Task: estimate the r²SCANh result for CuGa₂AsS₂ (space group I4̄m2, No. 119).
Answer: computed smallest valence-to-conduction band gap at the same k-point 1.046 eV

Task: estimate the HSE03 result for Ti₂NbRuN₄ (space group P6̄m2, No. 187).
Answer: DOS within ~0.2 eV of EF 0.427 states/eV per atom

Task: estimate the HSE06 hybrid DFT result for Li₁₄Mn₂O₉ (space group P3̄, No. 147) ((0001)-plane biaxial strain: +1%).
Answer: net magnetization 0.40 μ_B/atom

Task: estimate the SCAN+rVV10 result for LaAgW₂O₈ (space group I4̄, No. 82).
Answer: computed band-gap energy 3.38 eV

Task: estimate the PET-OMat-S (machine-learned potential) result for NbRuCoPt (space group Pmmm, No. 47) ((001)-plane biaxial strain: -1.5%).
Answer: elastic strain energy 8.854 meV/atom and mean in-plane normal stress in the tension-positive convention -6.770 GPa

Q: What does DFT (PBEsol) give for Pb6Zn4Se2TeS7 (space group Pm)?
A: The computed smallest valence-to-conduction band gap at the same k-point is 0.679 eV.

Q: What does AM05 give for AgAlS₂ (space group P3m1, No. 156) (under uniaxial strain of -0.5% in the [112̄0] direction)?
A: The volume per atom is 17.9 Å^3/atom.
In experiments on unstrained AgAlS2 (P3m1), the volume is 18.14 Å³/atom (diffraction).

Q: What does DFT (PBEsol) give for Pt5Zn3 (space group Pbam) (on the lattice of Pt5Al3)?
A: The DOS within ~0.4 eV of EF is 0.541 states/eV per atom, the Hill shear modulus is 70.64 GPa, the E_VRH is 190.8 GPa, the polycrystalline Poisson's ratio ν (Hill average) is 0.351, the longitudinal wave speed cL in a polycrystal is 4.263 km s⁻¹ and the transverse sound velocity vt of the polycrystalline aggregate is 2.045 km s⁻¹.

Q: What does PET-MAD-S 1.6 (machine-learned potential) give for ZrNb₆Au (space group Amm2, No. 38)?
A: The volume per atom is 18.5 Å^3/atom.

Q: What does SevenNet-0+D3(BJ) (machine-learned potential) give for LiNO₃ (space group R3̄c, No. 167) (under uniaxial strain of +1% in the [11̄00] direction)?
A: The elastic strain energy is 0.267 meV/atom and the uniaxial stress σ (positive in tension) is 0.886 GPa.

Q: What does DFT (PBEsol) give for delafossite GaCuO₂ (space group R3̄m, No. 166)?
A: The computed band-gap energy is 0.93 eV.
In the lab, it shows a band gap of 2.55 eV (powder, optical absorption).

Q: What does DFT (PBEsol) give for Cu2SrSe2 (space group P-3m1)?
A: The average electron effective mass is 0.08 m_0.